DFT results

Si2TeS3 (C2) by r2SCAN => formation energy from the elements -0.55 eV atom⁻¹
V2Ni3P3 (Amm2) by r2SCAN => formation energy from the elements -0.76 eV atom⁻¹
tetragonal Ag2BaS4Ti (I-42m) by r2SCAN+rVV10 => formation energy from the elements -1.25 eV atom⁻¹
Th3Sb2Te (I4/mmm) by r2SCAN+rVV10 => formation energy from the elements -1.12 eV atom⁻¹
orthorhombic NNbO3Sr2 (Imm2) by r2SCAN+rVV10 => formation energy from the elements -2.72 eV atom⁻¹
monoclinic LaLi2SbSe4 (C2) by r2SCAN => formation energy from the elements -1.34 eV atom⁻¹
hexagonal BP2Ti6 (P-62m) by r2SCAN => formation energy from the elements -1.02 eV atom⁻¹
trigonal Au2KSb2Sr (P-3m1) by r2SCAN+rVV10 => formation energy from the elements -0.73 eV atom⁻¹
tetragonal Au2Sc (I4/mmm) by r2SCAN => formation energy from the elements -0.88 eV atom⁻¹; vs expt.: formation enthalpy = -250.2 kJ/mol (high-temperature direct synthesis calorimetry)
monoclinic Au2Ra3 (C2/m) by r2SCAN => formation energy from the elements -0.57 eV atom⁻¹
monoclinic ordered W0.5Mo0.5S2 (Cm) by r2SCAN+rVV10 => formation energy from the elements -0.78 eV atom⁻¹
HgInSbTe (Pmm2) by r2SCAN+rVV10 => formation energy from the elements -0.18 eV atom⁻¹
rhombohedral CaH4Hf (R-3m) by r2SCAN => formation energy from the elements -0.58 eV atom⁻¹
wurtzite GaN by r2SCAN+rVV10 => formation energy from the elements -0.71 eV atom⁻¹; vs expt.: formation enthalpy = -37.7 kcal/mol (N2 equilibrium pressure)
rhombohedral CoCuMn2O6 (R3) by r2SCAN+U => formation energy from the elements -1.54 eV atom⁻¹
monoclinic Se6ThZr3 (C2/m) by r2SCAN+rVV10 => formation energy from the elements -1.68 eV atom⁻¹
orthorhombic PaPt4Y (Cmcm) by r2SCAN => formation energy from the elements -1.20 eV atom⁻¹
orthorhombic Hg4Pd2PrTl3 (Amm2) by PBEsol => formation energy from the elements -0.25 eV atom⁻¹
cubic H6IrK2 (Fm-3m) by r2SCAN => formation energy from the elements -0.23 eV atom⁻¹
double perovskite La2O6TiZn by r2SCAN => formation energy from the elements -3.27 eV atom⁻¹
tetragonal AgTh2 (I4/mmm) by r2SCAN => formation energy from the elements 0.00 eV atom⁻¹
tetragonal La2Sb3Sr2 (I-4) by r2SCAN => formation energy from the elements -1.32 eV atom⁻¹
orthorhombic B4NaRh4Sr (F222) by r2SCAN => formation energy from the elements -0.52 eV atom⁻¹
tetragonal AcCuSi3 (I4mm) by PBEsol => formation energy from the elements -0.45 eV atom⁻¹
tetragonal Li2MgPb3 (P4/mmm) by PBEsol => formation energy from the elements -0.23 eV atom⁻¹
inverse Heusler CoFe2Ga by r2SCAN => formation energy from the elements -0.12 eV atom⁻¹
NaPbP (P63/mmc) by r2SCAN => formation energy from the elements -0.10 eV atom⁻¹
tetragonal Ga2Se4Sr (I422) by r2SCAN+rVV10 => formation energy from the elements -1.22 eV atom⁻¹
tetragonal CsF5Po (P4mm) by r2SCAN => formation energy from the elements -2.55 eV atom⁻¹
orthorhombic GaSe3Y (Cmc21) by HSE06+D3 => formation energy from the elements -1.40 eV atom⁻¹
Ca2TiSiO6 (Fm-3m) by r2SCAN => formation energy from the elements -3.28 eV atom⁻¹
cubic MgRh4Y (F-43m) by r2SCAN => formation energy from the elements -0.56 eV atom⁻¹